Simulation summary

MgCdZnO3 [Cm] by PBE+D3 → atomic volume 13.5 Å³ per atom
rhombohedral NaLuS₂ (sodium lutetium sulfide) [R-3m, no. 166], +4.5% uniaxial strain along [1-100] by TASK → calculated energy band gap 3.58 eV
monoclinic RbSO₂F (rubidium fluorosulfite) [P2₁/m, no. 11], +2% biaxial strain in the (001) plane by DFT (LDA) (remark: doubtful) → m_e* 1.91 m_e
tetragonal NiMgPCl [I-4m2, no. 119] by DFT (PBE) → near-Fermi-level density of states (DOS, window half-width ≈ 0.2 eV) 0.750 states/eV per atom
Ni2TlSe2 [I4/mmm] by SevenNet-l3i5 (machine-learned potential) → formation enthalpy -0.28 eV/atom
orthorhombic InSc₃O₄Se₂ [Amm2, no. 38] by DFT (LDA) → calculated energy band gap 0.00 eV
tetragonal ZnCdCs₆Br₁₀ [I-42m, no. 121], +2% biaxial strain in the (001) plane by PET-OMAD-S (machine-learned potential) → elastic strain energy 1.195 meV atom⁻¹, direction-averaged in-plane stress σ_ip (positive for tension) 0.237 GPa
orthorhombic AlGaTa₂ [Pmmm, no. 47], -0.75% biaxial strain in the (001) plane by DFT (LDA) → near-Fermi-level density of states (DOS, window half-width ≈ 0.2 eV) 0.394 states/eV per atom, mean magnitude of the group velocity on the Fermi surface 5.693 10⁵ m/s
trigonal WSeS (tungsten sulfoselenide) [P-3m1, no. 164], -1.2% uniaxial strain along [1-100] by vdW-DF-C09 → m_e* 0.47 m_e
trigonal SnHfS₃Se [P3m1, no. 156], +1.2% uniaxial strain along [1-100] by DFT (PBE) → orientationally averaged effective hole mass (harmonic average) 0.331 m_e
cubic TlO₄Cl [F-43m, no. 216], +0.75% biaxial strain in the (110) plane by HSE06@PBE → calculated energy band gap 6.21 eV
orthorhombic GaAuSeTe [I2₁2₁2₁, no. 24] by DFT (r2SCAN) → formation enthalpy -0.31 eV/atom
tetragonal GaScN₂ [P4/mmm, no. 123] by DFT (r2SCAN) → atomic volume 10.6 Å³ per atom
rhombohedral Ti₃SiO₈ [R-3, no. 148] by DFT (LDA) → formation enthalpy -3.10 eV/atom
hexagonal WSiC₂ [P6₃mc, no. 186], -2% biaxial strain in the (0001) plane by DFT (PBE) (remark: without LO-TO splitting) → maximum zone-center phonon frequency (no LO-TO splitting) 816 1/cm
rock-salt PbTe [Fm-3m] by DFT (LDA) → atomic volume 32.5 Å³ per atom; vs experiment: volume 33.90 Å³/atom (diffraction)
monoclinic AlNbO₄ (aluminium niobate) [P2₁/c, no. 14], at 3 GPa by DFT (r2SCAN) (remark: doubtful) → m_e* 1.13 m_e
stannite Cu2CdGeSe4 [I-42m], -1.5% biaxial strain in the (110) plane by DFT (r2SCAN) → elastic strain energy 3.863 meV atom⁻¹, direction-averaged in-plane stress σ_ip (positive for tension) -1.697 GPa
rhombohedral Ga₅In₂P₇ [R3m, no. 160] by DFT (PBEsol) → a-axis length 3.930 Å, c-axis lattice parameter 67.68 Å, density 4.376 g cm⁻³, avg. NN distance r_NN 2.374 Å, d_min(In–first shell) 2.475 Å, maximum distance from In to its first-shell neighbors 2.537 Å
Al₄TeSSe₂, nanosheet by DFT (PBEsol) (remark: doubtful) → electron affinity (EA) 4.03 eV
SnPbS₂, nanosheet, -0.75% biaxial strain in its plane by GLLB-SC → m_e* 0.21 m_e
face-centered cubic niobium metal by revPBE → near-Fermi-level density of states (DOS, window half-width ≈ 0.2 eV) 1.531 states/eV per atom, mean magnitude of the group velocity on the Fermi surface 4.860 10⁵ m/s
tetragonal GeBi₂S₂Te₂ [I-4m2, no. 119] by PET-MAD-S 1.6 (machine-learned potential) (remark: without LO-TO splitting) → maximum zone-center phonon frequency (no LO-TO splitting) 218 1/cm
hexagonal CrWAs₂Cl₂ [P-6m2, no. 187] by DFT (LDA) → calculated energy band gap 0.00 eV
cubic C (carbon) [Fd-3m, no. 227], +3% biaxial strain in the (110) plane, other dimensions held by DFT (PBEsol) → calculated smallest direct gap 4.806 eV; vs experiment: unstrained C (diamond, Fd-3m): smallest direct gap 7.3 eV (298 K)
Bi₂Se₃ (bismuth triselenide), nanosheet, +0.8% biaxial strain in its plane by DFT (PBEsol) → avg. NN distance r_NN 2.774 Å, thickness d from the bottommost to the topmost atom 6.127 Å, d_min(Bi–first shell) 2.707 Å, maximum distance from Bi to its first-shell neighbors 3.160 Å
orthorhombic ScNbO₄ (scandium niobate) [Cmmm, no. 65], +1.2% shear strain between [100] and [001] by DFT (PBE) → orientationally averaged effective hole mass (harmonic average) 2.021 m_e
BaSrZr2O6 [R3m] by rSCAN → orientationally averaged effective hole mass (harmonic average) 1.291 m_e
MoSe2, sheet, +0.75% biaxial strain in its plane by DFT (r2SCAN) → avg. NN distance r_NN 2.538 Å, thickness d from the bottommost to the topmost atom 3.294 Å, d_min(Mo–first shell) 2.538 Å, maximum distance from Mo to its first-shell neighbors 2.538 Å
tetragonal NiCoCu [I4mm, no. 107] by DFT (PBEsol) → near-Fermi-level density of states (DOS, window half-width ≈ 0.2 eV) 0.888 states/eV per atom, mean magnitude of the group velocity on the Fermi surface 3.194 10⁵ m/s, spin polarization ratio near the Fermi energy -64.23 %, max. atomic spin moment m_s 1.628 Bohr magnetons, ħω_p (directional average) 6.108 eV, unscreened plasma energy in the basal plane 6.234 eV
rhombohedral CrMgPCl [R3m, no. 160] by DFT (LDA) → formation enthalpy -0.66 eV/atom
monoclinic Ni₅Pd₃ [Pm, no. 6], +2.4% biaxial strain in the (001) plane by DFT (PBEsol) → atomic volume 12.5 Å³ per atom